formula, symmetry, theory, volume [Å³/atom], experimental value
trigonal barium silicide, -, DFT-PBE, 25.5, volume 25.20 Å³/atom (diffraction)
indium tellurate, P312, r2SCAN+rVV10, 12.2, -
LaGa2, P4/nmm, DFT-PBE, 24.3, LaGa2 (P6/mmm): volume 23.71 Å³/atom (diffraction)
InPd₂Ba₂, Fdd2, DFT-r2SCAN, 28.7, -
KTaO3, Pm-3m, r2SCAN+rVV10, 12.6, "volume 12.69 Å³/atom (298 K, diffraction)"
ScY₃O₆, R3̄, DFT-r2SCAN, 14.1, -
BaRu3Si2, P6/mmm, DFT-r2SCAN, 17.4, -
antiperovskite AlLa₃N, -, r2SCAN+rVV10, 26.3, -
TlPd₃Ra₂, Cm, DFT-r2SCAN, 28.8, -
TbNi2B5C, Imm2, DFT-r2SCAN, 8.9, -
GaNaP₂S₆, P312, optB86b-vdW, 21.6, -
TaCuTe₂, P2₁/m, r2SCAN+rVV10, 22.4, -